Computed values

Formula  Space group  Case  Method  Volume [Å³/atom]  experiment
hexagonal cuprous bromide  P6422, #181  -  rev-vdW-DF2  20.7  CuBr (F-43m): volume 23.03 Å³/atom (diffraction)
SbAsP2Se6  P1  no spin  vdW-DF-cx  24.9  -
SrHgPb  P3m1  -  DFT (r2SCAN)  31.4  -
monoclinic I4La2Po  C2/m, #12  -  DFT (r2SCAN)  39.8  -
monoclinic F5V2  C2, #5  -  r²SCAN+U  12.1  -
CaSiB2O6  I4/m  -  DFT (PBE)  9.8  -
monoclinic Cr3La5O18Tc3  Cm, #8  -  DFT (r2SCAN)  12.4  -
NdMnCoSiC  C2/m  -  DFT (r2SCAN)  14.6  -
tetragonal CsF4Mn  I4/mcm, #140  -  DFT (PBE)  21.3  CsF4Mn (P4/nmm): volume 16.66 Å³/atom (diffraction)
rhombohedral Rb2S6Sb2Ti  R-3, #148  -  r²SCAN+rVV10  27.4  -
orthorhombic CCa2F2O3  Ama2, #40  -  DFT (PBE)  13.2  CCa2F2O3 (Pbcn): volume 11.82 Å³/atom (diffraction)
rhombohedral Co2Si2Ta3Te2  R3m, #160  -  r²SCAN+rVV10  19.4  -
Ac2GeCl2  P-3m1  -  DFT (PBE)  32.7  -
SiAsH  Pna21  -  DFT (r2SCAN)  16.3  -
Re6Co6As  R-3m  -  DFT (r2SCAN)  12.4  -
tetragonal BaCd2CoO5  I4/mcm, #140  -  DFT (r2SCAN)  13.6  -
tetragonal Cu2Gd2Mg  P4/mbm, #127  -  DFT (r2SCAN)  22.0  -
Cs2NaTlW2O8  P3m1  -  hybrid DFT (HSE06)  20.4  -
KNaIn2Te4  I422  -  DFT (r2SCAN)  33.6  -
LuCo4P3  P4/mmm  -  DFT (PBE)  12.6  -
trigonal Ca2FeO4  P31m, #157  -  r²SCAN+U  11.7  -
cubic rubidium chlorate  P213, #198  -  DFT (PBE)  22.4  RbClO3 (R3m): volume 17.51 Å³/atom (diffraction)
monoclinic CuMnO5P  C2/c, #15  -  DFT (r2SCAN)  10.9  -
orthorhombic sodium tetrahydrogallate  Cmcm, #63  -  DFT (r2SCAN)  13.7  volume 13.32 Å³/atom (diffraction)